In2GeSiO7 (Cm, #8) ((100)-plane biaxial strain: +1.5%) was studied in DFT (r2SCAN), where its volume equals 13 Å³/atom.
intermetallic Li2InSn (Fm-3m, #225) (at 2 GPa) was studied in PET-OMat-S (machine-learned potential), where its volume equals 19 Å³/atom.
Zn5SSe2Te2 (Imm2, #44) was studied in DFT-PBEsol, where its volume equals 24 Å³/atom.
yttrium aluminum nitride (YAl2N3) (Cmc21, #36) was studied in SevenNet-0+D3(BJ) (machine-learned potential), where its volume equals 12 Å³/atom.
Zn2InGaAl2O8 (Pm, #6) was studied in DFT-PBE, where its volume equals 11 Å³/atom.
yttrium scandium indium nitride (YSc3InN5) (Cm, #8) was studied in DFT-PBEsol, where its volume equals 12 Å³/atom.
Rb2ClI (R-3m, #166) was studied in RPBE, where its volume equals 49 Å³/atom.
Within DFT (LDA), intermetallic LaZn (Pm-3m, #221) is found to have a volume of 25 Å³/atom. In the lab, it shows a volume of 26.37 Å³/atom (diffraction).